Computed values

At the DFT-LDA level, Ga$_{3}$AlSb$_{4}$ in No. 38 ([001] axis strained uniaxially by -1.2%) shows an energy relative to the unstrained structure of 0.788 meV atom⁻¹ and a longitudinal stress in uniaxial tension (+) or compression (−) of -0.744 GPa.
At the DFT (PBEsol) level, TiCoAl2 in P4/mmm shows a lowest zone-center optical phonon frequency (negative if imaginary) of 192.3 cm^-1, a ρ$_{ab}$ (phonon-limited, 300 K) of 15.65 μΩ-cm, a phonon-limited resistivity along the c axis at 300 K of 17.57 μΩ-cm, a λ of 0.271 and a mean free path of electrons at 300 K of 6.520 nm.
At the MACE-MPA-0 (machine-learned potential) level, Ba$_{3}$Sc$_{2}$Cu$_{2}$O$_{5}$S$_{2}$ in No. 139 shows a G$_{VRH}$ of 41.35 GPa, a Hill-averaged Young's modulus of 106.2 GPa, a c$_{11}$ of 147.3 GPa, a c$_{12}$ of 84.40 GPa, a c$_{13}$ of 53.27 GPa and a c$_{33}$ of 93.67 GPa.
According to PET-OMat-S (machine-learned potential), Nb$_{4}$Co$_{5}$Ir$_{3}$ in No. 10 (remark: doubtful: the cell and its end members may not have kept one structure) has a ΔH$_{mix}$ relative to NbCo$_{2}$ (Fd$\bar{3}$m) and NbIr$_{2}$ (Fd$\bar{3}$m) of -68.78 meV atom⁻¹.
At the hybrid DFT (HSE06) level, MoTi3CN3 in Pmm2, No. 25 shows a density of states within about 0.2 eV of the Fermi energy of 0.336 states/eV per atom.
According to DFT (PBEsol), Cu$_{2}$Al$_{2}$SeS$_{3}$ in No. 5 has a direction-averaged optical dielectric constant of 7.248 and a n$_{avg}$ (long-wavelength limit, mean over directions) of 2.692.
At the hybrid DFT (HSE06) level, Cd$_{6}$SSe$_{5}$ in No. 156 shows a theoretical E$_{g}$ (direct) of 1.577 eV.
At the SevenNet-0 (machine-learned potential) level, CaZn$_{2}$GeSi in No. 119 (remark: without LO-TO splitting) shows a highest Γ-point phonon frequency of 219 cm^-1.
According to hybrid DFT (HSE06), Z phase (TaCrN) has a volume of 11 Å3/atom.
At the hybrid DFT (HSE06) level, TaVCu$_{6}$Zn$_{4}$ in No. 139 shows a volume of 13 Å3/atom.
According to DFT (r2SCAN), MnFe$_{2}$ in No. 63 (-1.2% biaxial strain parallel to (100)) has a lowest zone-center optical phonon frequency (negative if imaginary) of 171.4 cm^-1.
According to DFT (PBEsol), RbCu$_{4}$P$_{3}$ in No. 166 has a bulk modulus of 70 GPa.
According to DFT (PBEsol), BaCu$_{2}$InSn in No. 119 has a density of states within about 0.2 eV of the Fermi energy of 0.549 states/eV per atom, a G$_{VRH}$ of 29.63 GPa, a Hill-averaged Young's modulus of 76.24 GPa, a c$_{11}$ of 100.3 GPa, a c$_{12}$ of 24.40 GPa and a c$_{13}$ of 50.44 GPa.
At the r²SCANh level, RbCdBiF$_{6}$ in No. 149 shows a theoretical bandgap of 5.8 eV.
At the hybrid DFT (HSE06) level, Ag2CaPbCl6 in R3 shows a theoretical E$_{g}$ (direct) of 4.453 eV.
According to DFT (PBEsol), HfSH2 in R3m has a volume of 11 Å3/atom.
At the rVV10 level, Sn$_{4}$S$_{5}$Se$_{3}$ in No. 6 shows a volume of 25 Å3/atom.
At the optB88-vdW level, ZrMoN in P4/nmm (at 12 GPa) shows a theoretical bandgap of 0.0 eV.
According to DFT (r2SCAN), Rb$_{3}$KI$_{4}$ in No. 65 ((001) biaxial strain, ε$_{∥}$ = -3%, ε$_{⊥}$ = 0) has a mean nearest-neighbour (NN) spacing of 3.538 Å, a min. K–1NN distance of 3.492 Å and a longest K bond length in the first coordination shell of 3.553 Å.
At the r²SCAN+SOC level, Cs$_{2}$GeP$_{2}$ in No. 72 (-3.6% biaxial strain parallel to (100)) shows a volume of 33 Å3/atom.
According to DFT (r2SCAN), Pb2Fe2OS2F2 in I4/mmm has a magnetic moment per atom of 0.9 Bohr magnetons per atom.
According to DFT (r2SCAN), β-hafnium molybdate in No. 15 (-1% biaxial strain parallel to (001)) has a perpendicular strain ε$_{⊥}$ along the (001) normal of 0.758 %.
When ScVO4 (I41/amd) is measured, the volume is 11.72 Å³/atom (diffraction). According to OFR2, scheelite-type ScVO4 in I41/a has a volume of 10 Å3/atom.
According to PET-OMat-S (machine-learned potential), RbNaAsH in No. 156 has a G$_{VRH}$ of 7.69 GPa, a Hill-averaged Young's modulus of 19.39 GPa, a c$_{11}$ of 33.57 GPa, a c$_{12}$ of 12.78 GPa, a c$_{13}$ of 5.17 GPa and a c$_{33}$ of 17.57 GPa.